Computed values

## orthorhombic SiS2 (Ibam, #72)
r2SCAN+D3(BJ) results
volume per atom: 24.1 Å^3/atom
experimental value: volume = 24.65 Å³/atom (diffraction)

## In4N2PAs (Cm, #8)
HSE results
volume per atom: 20.8 Å^3/atom

## CuCa2Si (Fm-3m, #225)
r²SCAN results
volume per atom: 22.3 Å^3/atom

## RuNb2Ti2 (R-3m, #166)
PET-OMat-S (machine-learned potential) results
volume per atom: 16.7 Å^3/atom